Simulation summary

Compound, Symmetry, Case, Functional, Remark, Result, measured
alpha-germanium monotelluride, -, -, GGA-PBE, -, lattice constant a 4.226 Å; lattice constant c 10.90 Å; density 5.914 g/cm³; mean distance to the nearest neighbour 2.853 Å; shortest distance between two atoms 2.853 Å, "a = 4.173, c = 10.691 Å (300 K, diffraction), density = 6.2 g/cm³"
SnSi, Pmma, "Ga substituting for Si (GaSi), 6.25% Ga doping", GGA-PBE, doubtful, lattice constant a 4.157 Å; lattice constant c 6.190 Å, -
Ta3NbC3, R3m, -, GGA-PBEsol, -, lattice constant a 3.109 Å; lattice constant c 30.48 Å, -
β-trisilicon tetranitride, -, "O substituting for N (ON) (site 1 of 2), site fraction 1/24", GGA-PBEsol, -, lattice constant a 7.590 Å; lattice constant c 2.950 Å; mean distance from the doped site to its 3 nearest neighbours 1.802 Å; change in volume per atom 0.361 %, -
PbSrHfTiO6, Pmm2, "F substituting for O (next to 2 Hf), 4.17% F", GGA-PBEsol, -, lattice constant a 5.621 Å; lattice constant b 5.663 Å; lattice constant c 4.162 Å; change in volume per atom 0.721 %, -
Hf4CN2, I4/mmm, "S substituting for N, 1 in 10", r²SCAN, -, lattice constant a 4.573 Å; lattice constant c 9.312 Å; mean distance from the doped site to its 6 nearest neighbours 2.452 Å; change in volume per atom 2.623 %, -
AgHF2, R-3m, -, GGA-PBEsol, -, lattice constant a 3.687 Å; lattice constant c 14.08 Å; density 4.415 g/cm³; mean distance to the nearest neighbour 1.470 Å; mean distance from Ag to its 6 nearest neighbours 2.444 Å, -
Cs2CuF6, Fm-3m, "Rb substituting for Cs, 12.5% Rb", GGA-PBEsol, -, lattice constant a 8.801 Å; mean distance from the doped site to its 12 nearest neighbours 3.079 Å; change in volume per atom -1.654 %, -
YTaCl8, P2, -, PBE+D3(BJ), -, lattice constant a 6.233 Å; lattice constant b 7.428 Å; lattice constant c 6.247 Å; density 3.290 g/cm³; mean distance to the nearest neighbour 2.388 Å; β of the conventional cell 105.0 °, -
BaSrZrTiO6, I-4, "Hf substituting for Zr, 1 in 4", GGA-PBEsol, -, lattice constant a 5.704 Å; lattice constant c 8.112 Å; mean distance from the doped site to its 6 nearest neighbours 2.071 Å; change in volume per atom -0.281 %, -
MnPtSb, P42/mmc, "Cu substituting for Mn (CuMn), 12.5% Cu doping", GGA-PBEsol, -, lattice constant a 4.243 Å; lattice constant c 6.569 Å; mean distance from the doped site to its 10 nearest neighbours 2.923 Å; change in volume per atom -0.650 %, -
PtPdSi2, Cc, "Ga substituting for Si (GaSi) (site 2 of 4), 12.5% Ga doping", GGA-PBE, -, lattice constant a 7.039 Å; lattice constant b 12.28 Å; lattice constant c 5.669 Å; mean distance from the doped site to its 8 nearest neighbours 2.658 Å; change in volume per atom 0.723 %, -
La4N2S3, Pnnm, -, GGA-PBE, -, lattice constant a 6.805 Å; lattice constant b 15.59 Å; lattice constant c 4.082 Å; density 5.213 g/cm³; mean distance to the nearest neighbour 2.576 Å; shortest distance between two atoms 2.360 Å, "a = 6.42, b = 15.814, c = 4.099 Å (single crystal, single-crystal X-ray diffraction, on the paper's own axes)"
MgZn5O6, Cm, "Ag substituting for Zn (AgZn) (site 5 of 5), site fraction 1/15", r²SCAN, -, lattice constant a 11.88 Å; lattice constant b 3.258 Å; lattice constant c 7.693 Å; mean distance from the doped site to its 4 nearest neighbours 2.215 Å; change in volume per atom 1.611 %, -
TaVN2, Cm, "C substituting for N (C_N) (site 2 of 6), 8.33% C doping", r²SCAN, -, lattice constant a 10.16 Å; lattice constant b 5.626 Å; lattice constant c 5.077 Å; mean distance from the doped site to its 5 nearest neighbours 2.083 Å; change in volume per atom 0.350 %, -
TaWMo2, Fm-3m, "Fe substituting for Mo (FeMo), site fraction 1/16", GGA-PBEsol, -, lattice constant a 6.317 Å; mean distance from the doped site to its 8 nearest neighbours 2.714 Å; change in volume per atom -0.882 %, -